Calculated properties

compound; space group; theory; result; expt.
CrO(OH); Pnma; r²SCAN+U; bulk modulus 151 GPa; CrO(OH) (Pmn21): bulk modulus 191 GPa (300 K, synchrotron X-ray diffraction to 6.2 GPa)
niobium oxide Nb2O3; C2/c; r2SCAN meta-GGA; "density 6.70 g/cm³; cohesive energy 6.71 eV/atom; states at Fermi level 0.072 per eV per atom"; -
RbSbF6; P63mc; DFT (PBE); formation energy -2.52 eV per atom; -
NaIO4; P21/c; DFT (PBEsol); formation energy -0.69 eV per atom; NaIO4 (I41/a): formation enthalpy -429.3 kJ/mol (298.15 K)